Computed values

Ba1 La1 (space group P$\bar{6}$m2) was studied in PET-OMat-S (machine-learned potential) (remark: without LO-TO splitting), where its highest optical phonon frequency at Γ equals 82 1/cm.

Within GFN1-xTB (tight binding), hexagonal-diamond Ge (space group P6$_3$/mmc) (biaxial ε$_∥$ = +1.2%, (11$\bar{2}$0) plane) (remark: without LO-TO splitting) is found to have a highest optical phonon frequency at Γ of 230 1/cm. When unstrained Ge (4-layer polytype, P63/mmc) is measured, the highest zone-centre phonon is 299 cm⁻¹ (powder, Raman).

Within HSE06 hybrid DFT, Cu1 Ir2 (space group I4/mmm) (remark: without LO-TO splitting) is found to have a highest optical phonon frequency at Γ of 221 1/cm.

In1 K2 S4 Sc1 (space group P$\bar{3}$m1) was studied in GGA-PBEsol (remark: without LO-TO splitting), where its highest optical phonon frequency at Γ equals 345 1/cm.

Within r2SCAN meta-GGA, O2 Si1 (space group P6$_3$22) (under uniaxial strain of +2.4% in the [0001] direction) (remark: without LO-TO splitting) is found to have a highest optical phonon frequency at Γ of 1213 1/cm. In experiments on unstrained O2 Si1 (P42/mnm), the highest zone-centre phonon is 966.2 cm⁻¹ (Raman).

Within r2SCAN meta-GGA, P1 Sb1 Y2 (space group P4/mmm) (remark: without LO-TO splitting) is found to have a highest optical phonon frequency at Γ of 213 1/cm.

CsNaOsO4 (space group I-4) was studied in WC (remark: without LO-TO splitting), where its highest optical phonon frequency at Γ equals 885 1/cm.

Cu1 Ti1 Zr2 (space group P4/mmm) (biaxial ε$_∥$ = +1%, (100) plane) was studied in SevenNet-0 (machine-learned potential) (remark: without LO-TO splitting), where its highest optical phonon frequency at Γ equals 154 1/cm.